Computed values

Within PBE, Zr₂Sn₂GeC₃ (space group Cmm2, orthorhombic) is found to have a V/N of 19.4 A^3/atom. In₄Se₃S (space group Pmn2₁, orthorhombic) was studied in PET-MAD-S 1.6+D3(BJ) (machine-learned potential), where its V/N equals 28.6 A^3/atom. Within PET-OMat-S (machine-learned potential), SrCaTi2O6 (space group I-42m) is found to have a V/N of 11.9 A^3/atom. orthorhombic Ag₃Sn was studied in PBEsol, where its V/N equals 18.2 A^3/atom. Experimentally, it has a volume of 18.49 Å³/atom (diffraction). Ni was studied in revPBE, where its V/N equals 11.1 A^3/atom. When Ni (Fm-3m) is measured, the volume is 10.94 Å³/atom (293 K, diffraction). Within PBEsol, Ba₂ZrPbO₆ (space group Fm-3m, cubic) is found to have a V/N of 15.2 A^3/atom. RuS2 (space group Pnnm) was studied in PET-OMat-S+D3(BJ) (machine-learned potential), where its V/N equals 15.0 A^3/atom. When RuS2 (Pa-3) is measured, the volume is 14.72 Å³/atom (diffraction). Within revPBE, NaBiO₂ (space group C2/c, monoclinic) is found to have a V/N of 16.5 A^3/atom. When it is measured, the volume is 15.60 Å³/atom (diffraction).